Task: estimate the PBE result for Ba3ZrTi2O9 (space group P4/mmm).
Answer: electron effective mass m* 0.63 m₀

Q: What does PBE give for Al3Sb2As (space group P3m1)?
A: The directionally averaged hole effective mass (harmonic mean) is 0.172 m₀.

Task: estimate the PBEsol result for GeSi2O6 (space group C2) ((100) biaxial strain, ε = +1.6%) (remark: doubtful).
Answer: directionally averaged hole effective mass (harmonic mean) 3.711 m₀

Task: estimate the GW (G₀W₀@LDA) result for CaCl2 (space group P4_2/mnm).
Answer: computed direct band gap 8.136 eV
When CaCl2 (Pnnm) is measured, the band gap is 10.5 eV (single crystal, XPS and quantum yield).

Task: estimate the rSCAN result for Ti3Hf3Al2C4 (space group P-3m1).
Answer: density of states within about 0.4 eV of the Fermi energy 0.258 states/eV per atom

Q: What does RPBE give for ZrSiO4 (space group P-3m1)?
A: The cell volume per atom is 23.2 Å³/atom.
When ZrSiO4 (I41/amd) is measured, the volume is 10.99 Å³/atom (diffraction).

Task: estimate the r2SCAN result for NiAl2 (space group P-3m1) ((0001) biaxial strain, ε = +1%) (remark: without LO-TO splitting).
Answer: top zone-centre optical mode 367 1/cm

Q: What does MS2 give for an atomically thin sheet of MoReS4 (uniaxially strained in-plane by +1%, normal to a shortest lattice vector)?
A: The work function Φ is 4.65 eV.

Q: What does RPBE give for B20 PtAl (space group P2_13) (at p = 4 GPa) (remark: doubtful)?
A: The density of states within about 0.2 eV of the Fermi energy is 0.169 states/eV per atom.

Task: estimate the PBE result for CuGaAsCl (space group I2_12_12_1) ((100) biaxial strain, ε = -0.8%).
Answer: computed E_gap 0.25 eV

Q: What does PBEsol give for Si2GeSn (space group Pm)?
A: The computed E_gap is 0.00 eV.

Q: What does optB88-vdW give for InGaSe2 (space group P-6m2)?
A: The VRH shear modulus G is 16.44 GPa, the Young's modulus (Voigt–Reuss–Hill average) is 41.55 GPa, the c11 is 70.85 GPa, the c12 is 20.93 GPa and the c13 is 10.62 GPa.

Task: estimate the optB86b-vdW result for VTi3Si3Ge (space group Pm) (on the lattice of ZrTi3Si3Ge).
Answer: density of states within about 0.2 eV of the Fermi energy 0.590 states/eV per atom

Task: estimate the r2SCAN result for NaMn2BiO4 (space group P4/nmm).
Answer: magnetic moment per atom 0.00 μ_B/atom

Task: estimate the PBEsol result for AgTaO3 (space group R-3c) ([1-100] axis strained uniaxially by +3%) (remark: doubtful).
Answer: electron effective mass m* 0.45 m₀

Q: What does PBE give for InLiO (space group P4/mmm)?
A: The cell volume per atom is 13.8 Å³/atom.

Q: What does vdW-DF-cx give for β-CdIn2Se4 (space group I-4)?
A: The c33 is 50.01 GPa, the c44 is 24.53 GPa, the Poisson's ratio (Hill) is 0.304, the longitudinal wave speed cL in a polycrystal is 3.218 km s⁻¹, the transverse sound velocity vt of the polycrystalline aggregate is 1.706 km s⁻¹ and the Debye temperature derived from elastic moduli is 186.2 K.

Q: What does PBE+D3(BJ) give for Sn4S7Se (space group P3m1) ((0001) biaxial strain, ε = -1.2%)?
A: The ΔE vs. the undeformed cell is 3.104 meV atom⁻¹ and the mean biaxial stress (tension positive) is -1.805 GPa.

Task: estimate the r2SCAN result for CuZn2GaSe4 (space group R3m) ((0001) biaxial strain, ε = +2%).
Answer: εzz (z normal to the (0001) plane) -1.241 %

Q: What does PBE give for Y5Si3C (space group P6_3/mcm) ([1-100] axis strained uniaxially by +1.2%) (remark: doubtful: the average over energy may be far from the value at the Fermi level itself, and can even change the other way)?
A: The density of states within about 0.4 eV of the Fermi energy is 0.575 states/eV per atom.

Q: What does PET-OMat-S (machine-learned potential) give for AgCuAu2Sn2 (space group Immm) (+1.5% strain along [001], no Poisson relaxation)?
A: The ΔE vs. the undeformed cell is 1.611 meV atom⁻¹ and the tension-positive uniaxial stress is 1.660 GPa.

Q: What does PBE give for SnGeN2 (space group Ima2) ((001) biaxial strain, ε = +0.5%)?
A: The computed E_gap is 0.82 eV.

Task: estimate the PET-OMAD-S (machine-learned potential) result for Mg2GaVP4 (space group I-4) ((100) biaxial strain, ε = -1%).
Answer: minimum optical phonon frequency ω_min at the Γ point (imaginary modes negative) 81.86 1/cm

Task: estimate the LDA result for ZrTiS4 (space group P-4m2) (at 4 GPa).
Answer: cell length a 4.200 Å, c 6.053 Å, mass density 4.158 g/cm3, mean nearest-neighbour distance 2.442 Å, minimum first-shell distance around Ti 2.405 Å and longest Ti–neighbour distance in the first coordination sphere 2.405 Å